Formula & Symmetry & System & Functional & Remark & Result & experiment \\
\hline
β-Sn3N4 & P63/m & - & SevenNet-l3i5 (machine-learned potential) & - & lowest optical-branch frequency at the BZ center (negative for an imaginary mode) 57.13 cm-1 & - \\
MgCd$_3$Te$_4$ & #8 & Cm configuration, 46% heteroatomic pairs & PBEsol & - & E$_f$ -0.5 eV per atom & - \\
BaSrTi$_2$O$_6$ & #107 & under uniaxial strain of +2% in the [100] direction & PBEsol & - & volume per atom 12 Å³ per atom & - \\
tetragonal Cd4SSeTe2 & P-42m & - & LDA & - & hole conductivity effective mass (directional harmonic mean) 0.113 m₀ & - \\
AlBAsSb & #160 & - & LDA & - & volume per atom 19 Å³ per atom & - \\
HgCd$_3$S$_2$Se$_2$ & #25 & - & LDA & doubtful: the gap is so narrow that the bands may be crossed or inverted & computed smallest valence-to-conduction band gap at the same k-point 0.099 eV & - \\
NbWSe3Te & P3m1 & - & rVV10 & - & E$_f$ -0.5 eV per atom & - \\
C & Fd-3m & +1.5% biaxial strain in the (001) plane & AIREBO (force field) & without LO-TO splitting & top zone-centre optical mode 1604 cm-1 & unstrained C (diamond, Fd-3m): highest zone-centre phonon = 1332 cm⁻¹ (single crystal, T2g, Raman) \\
MnFePtNi & Pmmm & - & PBE & - & E$_f$ -0.1 eV per atom & - \\
Co$_2$Ni$_2$SbAs$_3$ & #25 & pressure: 20 GPa & PBEsol & - & computed electronic band gap 0.0 eV & - \\
Cr$_4$Pt$_2$B & #227 & - & PBE & - & a-axis length 11.29 Å & - \\
Ba$_2$MnNiO$_6$ & #123 & +1% [110] uniaxial strain, lateral dimensions fixed & PBE & - & nearest-neighbor distance averaged over all atoms 2.114 Å; shortest O–neighbor distance in the first coordination shell 1.905 Å; maximum first-shell O–neighbour separation r$_{max}$ 1.974 Å & - \\
Al$_3$BSb$_4$ & #8 & - & PET-OMat-S (machine-learned potential) & - & volume per atom 27 Å³ per atom & - \\
TiNb$_2$CN$_2$ & #156 & +2.4% [11$\bar{2}$0] uniaxial strain, lateral dimensions fixed & SevenNet-l3i5 (machine-learned potential) & - & ΔE vs. the undeformed cell 7.353 meV/atom; σ$_{uniaxial}$ (tensile > 0) 8.877 GPa & - \\
AlB$_3$N$_4$ & #44 & - & PBE0 & - & computed electronic band gap 5.0 eV & - \\
Sr$_2$NCl & #166 & -4.5% equibiaxial strain in (0001) & LAK & - & volume per atom 22 Å³ per atom & unstrained Sr2NCl (R-3m): volume = 22.81 Å³/atom (diffraction) \\